crystal	symmetry	system	observed	functional	remark	result
ZrSiC2	R3m	-	-	GGA-PBEsol	-	hole effective mass (harmonic mean over directions) 0.759 mₑ
InAl3	Cmmm	-	-	WC	-	incompressibility 61 GPa
cubic SrZrO3	Pm-3m	at 5 GPa	SrZrO3 (Pnma) at ambient pressure: volume = 13.79 Å³/atom (diffraction)	LAK	-	mean atomic volume 14 Å^3/atom
MoP	P63/mmc	starting from the NiAs-type structure	-	GGA-PBEsol	-	ΔE_f -0.7 eV per atom
MoSSe	P63mc	-	-	PET-OMat-S+D3(BJ) (machine-learned potential)	-	mean atomic volume 19 Å^3/atom
ZrSi2N4	R3m	-	-	PET-OMAD-S (machine-learned potential)	-	mean atomic volume 10 Å^3/atom
Li2CdGeSe4	I-42m	-	-	GGA-PBE	-	ΔE_f -0.8 eV per atom
SrV2	P4332	-	-	GGA-PBE	not the ground state	calculated density 4.403 g/cm3; mean nearest-neighbour (NN) spacing 2.619 angstrom; unit-cell edge length a 6.588 angstrom; mean distance d_avg of the 3 nearest atoms from the V site 2.354 angstrom
Zr4Nb2CN5	P-3m1	-	-	MACE-MPA-0 (machine-learned potential)	-	ΔE_f -1.4 eV per atom
AgCuO4	Imma	-2% [010] uniaxial strain	-	MACE-MPA-0 (machine-learned potential)	-	strain energy per atom 1.126 meV atom⁻¹; applied uniaxial stress (σ > 0 for tension) -1.241 GPa
InAl3O6	R32	-2% biaxial strain parallel to (0001)	-	GGA-PBEsol	-	strain energy per atom 12.47 meV atom⁻¹; average in-plane stress (σ_xx + σ_yy)/2 (tensile > 0) -10.55 GPa
Sr2HfNbO6	P4/mmm	-	-	GGA-PBEsol	-	ΔE_f -3.2 eV per atom
RbAu3S2	C2/m	-	-	GGA-PBE	-	m_e* 0.37 mₑ
In4Ga2P3As3	Cm	sheared by +1.8% between the [001] and [010] axes	-	r2SCAN meta-GGA	-	strain energy per atom 0.623 meV atom⁻¹; shearing stress (τ) 0.442 GPa
NiSi2	Fm-3m	ε = -4.5% along [001], all other strain components zero	-	PET-OMAD-S (machine-learned potential)	-	lowest zone-centre optic mode frequency (negative when imaginary) 329.4 1/cm
MnZrPTe2	-	freestanding sheet	-	GGA-PBEsol	-	average DOS within approximately ±0.2 eV of the Fermi level 0.506 states/eV per atom; spin polarisation in the vicinity of the Fermi level -67.87 %; largest local magnetic moment (spin contribution) 1.773 μB
TiSiSe4	P2	-	-	LDA+U	doubtful: it relaxed to a cell whose proportions differ from the given one's by over 8%	hole effective mass (harmonic mean over directions) 0.818 mₑ
Zr4CAs4	I4/mmm	-2.4% biaxial strain parallel to (001)	-	GGA-PBEsol	-	(001) out-of-plane strain 3.327 %
tetragonal HfO2	-	-	HfO2 (phase not stated): band gap = 5.8 eV	B3LYP	-	computed energy band gap 6.6 eV
ZrTi2VSi8	Pmm2	-	-	DFT-LDA	-	ΔE_f -0.6 eV per atom
MnZnO2	Pmc21	-2% biaxial strain in the (001) plane	-	optB88-vdW	-	largest local magnetic moment (spin contribution) 4.510 μB; strain energy per atom 4.833 meV atom⁻¹; average in-plane stress (σ_xx + σ_yy)/2 (tensile > 0) -3.101 GPa
CaCr4S8	R-3m	spin-paired calculation	-	r2SCAN meta-GGA	doubtful	average DOS within approximately ±0.4 eV of the Fermi level 0.907 states/eV per atom
HoCoCd2Ga3	P-4m2	-	-	MACE-MPA-0 (machine-learned potential)	-	incompressibility 74 GPa
Ga3Al2As4Sb	R3m	-1.6% biaxial strain parallel to (0001)	-	PET-MAD-S 1.6 (machine-learned potential)	-	strain energy per atom 5.544 meV atom⁻¹; average in-plane stress (σ_xx + σ_yy)/2 (tensile > 0) -2.348 GPa
TaNbO4	I41md	-	-	PET-OMat-S (machine-learned potential)	-	G_Hill 103.8 GPa; Young's modulus E in the Hill approximation 271.7 GPa; elastic stiffness constant C11 554.7 GPa; elastic stiffness constant C12 31.85 GPa; elastic stiffness constant C13 159.6 GPa; elastic stiffness constant C33 331.3 GPa
Ge5Si3	P3m1	-	-	GGA-PBEsol	-	computed E_g^dir 0.191 eV
InAl3N4	P3m1	-	-	GGA-PBEsol	-	unit-cell edge length a 3.207 angstrom; lattice parameter c 10.46 angstrom; calculated density 4.487 g/cm3; mean nearest-neighbour (NN) spacing 1.914 angstrom; minimum first-shell coordination distance d_min of Al 1.873 angstrom; maximum first-shell bond length around aluminum 1.938 angstrom
LiMn2Te4	Fd-3m	ferromagnetic	-	r2SCAN meta-GGA	doubtful: it includes the strain energy of another functional's geometry	ΔE_f -0.6 eV per atom
Nb4BPTe2	P-3m1	+1.5% biaxial strain parallel to (0001)	-	GGA-PBE	-	mean atomic volume 18 Å^3/atom
tetragonal BaC2	I4/mmm	-	-	GGA-PBEsol	-	mean atomic volume 23 Å^3/atom
BaHfNi4Al6	P6/mmm	-1% [1-100] uniaxial strain	-	GGA-PBEsol	-	computed energy band gap 0.0 eV
TiRu3O8	C2/m	-	-	GFN1-xTB (tight binding)	-	mean atomic volume 10 Å^3/atom